Q: What does HSE give for Sr$_2$CuO$_3$ in Immm (+2% biaxial strain in the (010) plane)?
A: The volume is 14.9 Å³/atom.
As measured, unstrained Sr2CuO3 (Immm) has a volume of 14.54 Å³/atom (diffraction).

Q: What does GGA-PBEsol give for YPdAl$_2$ in Cmcm?
A: The volume is 18.6 Å³/atom.

Q: What does HSE give for Sn3Ge2 in Imm2 (at 0.5 GPa)?
A: The volume is 29.8 Å³/atom.

Q: What does TM give for ZrTaMo$_2$ in Fm$\bar{3}$m?
A: The volume is 17.4 Å³/atom.

Q: What does GGA-PBEsol give for Mg$_3$CdTe$_4$ in P$\bar{4}$3m?
A: The volume is 33.6 Å³/atom.

Q: What does GGA-PBEsol give for K$_2$CdBr$_2$Cl$_2$ in C2/m (-2.25% biaxial strain in the (001) plane)?
A: The volume is 29.1 Å³/atom.

Task: estimate the OFR2 result for L12 FePd$_3$ in Pm$\bar{3}$m (+4.5% biaxial strain in the (110) plane).
Answer: volume 14.9 Å³/atom

Task: estimate the r²SCAN result for La$_2$O$_2$ClI in P4mm.
Answer: volume 23.2 Å³/atom

Q: What does SevenNet-0 (machine-learned potential) give for Ti4CdZnO10 in Amm2?
A: The volume is 14.4 Å³/atom.

Q: What does r²SCAN give for Al3P2As in Pmn21?
A: The volume is 21.3 Å³/atom.

Q: What does r²SCAN give for Ba$_2$AgAuSb$_2$ in Pc (+0.5% uniaxial strain along [100])?
A: The volume is 31.8 Å³/atom.

Q: What does HSE give for TiNb$_2$Mo$_3$ in Cmmm?
A: The volume is 16.2 Å³/atom.

Task: estimate the r2SCAN+D3(BJ) result for C49 TiSi$_2$.
Answer: volume 13.8 Å³/atom
As measured, TiSi2 (Fddd) has a volume of 14.14 Å³/atom (diffraction).

Q: What does GGA-PBEsol give for half-Heusler ErPtBi (-2% biaxial strain in the (001) plane)?
A: The volume is 24.0 Å³/atom.

Q: What does GGA-PBEsol give for Hf2SnTiO8 in Cmm2?
A: The volume is 11.9 Å³/atom.

Task: estimate the GGA-PBEsol result for GaAl$_4$N$_2$As$_3$ in I$\bar{4}$m2.
Answer: volume 16.8 Å³/atom

Q: What does r²SCAN give for alpha-MgH2 in P42/mnm (at 1.5 GPa)?
A: The volume is 9.7 Å³/atom.
Experimentally, MgH2 (P42/mnm) at ambient pressure has a volume of 10.27 Å³/atom (diffraction).

Task: estimate the MACE-MPA-0 (machine-learned potential) result for NaRbSb2S4 in C2 (remark: doubtful: it relaxed to a cell whose proportions differ from the given one's by over 8%).
Answer: volume 31.2 Å³/atom

Task: estimate the r²SCAN result for Mg$_2$Cd$_3$Te$_5$ in I$\bar{4}$m2.
Answer: volume 34.7 Å³/atom

Task: estimate the r²SCAN result for BeHF in I2$_1$2$_1$2$_1$.
Answer: volume 10.4 Å³/atom

Q: What does r²SCAN give for Mg$_3$ZnS$_4$ in R$\bar{3}$m?
A: The volume is 17.3 Å³/atom.

Task: estimate the GGA-PBEsol result for AuCuAl in P3m1.
Answer: volume 14.4 Å³/atom

Q: What does HSEsol give for Mo$_2$N in Pmmn?
A: The volume is 11.5 Å³/atom.
As measured, Mo2N (I41/amd) has a volume of 11.76 Å³/atom (diffraction).

Task: estimate the PET-MAD-S 1.6 (machine-learned potential) result for ZnRhCuSi in F$\bar{4}$3m.
Answer: volume 12.7 Å³/atom

Q: What does GGA-PBEsol give for pyrochlore Lu$_2$V$_2$O$_7$ in Fd$\bar{3}$m (-1.2% uniaxial strain along [110])?
A: The volume is 10.8 Å³/atom.

Task: estimate the HSE result for CrMo$_3$Ru$_2$ in R$\bar{3}$m (+2.4% biaxial strain in the (11-20) plane).
Answer: volume 14.8 Å³/atom

Q: What does MACE-MPA-0 (machine-learned potential) give for Cd$_3$ZnTe$_2$S$_2$ in Pmm2?
A: The volume is 29.3 Å³/atom.

Q: What does PET-MAD-S 1.6 (machine-learned potential) give for Ti$_2$BC in Amm2?
A: The volume is 9.8 Å³/atom.

Task: estimate the GGA-PBEsol result for WZ GaAs.
Answer: volume 22.6 Å³/atom
Experimentally, GaAs (F-43m) has a volume of 22.59 Å³/atom (diffraction).

Task: estimate the PET-MAD-S 1.6 (machine-learned potential) result for Ag$_3$Au$_3$TaNbS$_8$ in C222.
Answer: volume 26.8 Å³/atom

Task: estimate the HSE result for Ag$_2$UO$_4$ in I4/mmm.
Answer: volume 15.6 Å³/atom

Q: What does LDA give for AuCuIn$_2$Te$_4$ in I$\bar{4}$2m?
A: The volume is 30.2 Å³/atom.